DFT results

As measured, unstrained TaN (P-6m2) has a volume of 10.78 Å³/atom (diffraction). vdW-DF3-opt2 predicts that WC-type TaN (-1.2% biaxial strain in the (10-10) plane) has an atomic volume of 11 Å3/atom. PET-OMat-S (machine-learned potential) gives tetragonal CsNaOsO4 in I-4 (+1% uniaxial strain along [001]) an atomic volume of 25 Å3/atom. PBEsol+D3(BJ) predicts that orthorhombic BaSr3O3 in Imm2 (+1% biaxial strain in the (001) plane) (remark: doubtful: the gap is so narrow that the bands may be inverted) has an effective mass of electrons of 0.24 m0. HSE06 predicts that orthorhombic ordered Hf0.75Ti0.25O2 in Pmmm has a calculated smallest valence-to-conduction band gap at the same k-point of 3.167 eV. PBEsol predicts that hexagonal Na2NbVS4 in P-6m2 has a calculated smallest valence-to-conduction band gap at the same k-point of 0.473 eV. rev-vdW-DF2 gives trigonal ZrP2O6H2 in P-3m1 (+0.8% biaxial strain in the (0001) plane) an orientationally averaged effective hole mass (harmonic average) of 1.911 m0, a strain energy of 0.936 meV per atom and an average in-plane stress (tensile positive) of 1.619 GPa. r2SCAN gives orthorhombic In4AlP4Sb in Imm2 (at 2 GPa) (remark: doubtful) an optical constant k at λ = 589 nm of 0.282. v2-sregTM gives Co2Ag3Al2 in C2/m a near-Fermi-level density of states (DOS, window half-width ≈ 0.2 eV) of 0.575 states/eV per atom. evGW@r2SCAN gives rhombohedral In4Al2P3Sb2As in R3 (-2.25% biaxial strain in the (10-10) plane, other dimensions held) a calculated band gap Eg of 0.6 eV. HSE06@PBE predicts that monoclinic Cd4GeSiO8 in P2/m has a calculated smallest valence-to-conduction band gap at the same k-point of 2.347 eV. optB88-vdW gives rhombohedral TlSiP in R3m (remark: without LO-TO splitting) a top zone-centre optical mode of 437 cm⁻¹. SevenNet-l3i5 (machine-learned potential) gives MgIr2Sn2 in P-3m1 a G_Hill of 34.29 GPa, an E_Hill of 93.98 GPa, a second-order elastic constant C11 of 162.1 GPa, a second-order elastic constant C12 of 95.27 GPa, a second-order elastic constant C13 of 92.57 GPa and a second-order elastic constant C33 of 206.9 GPa.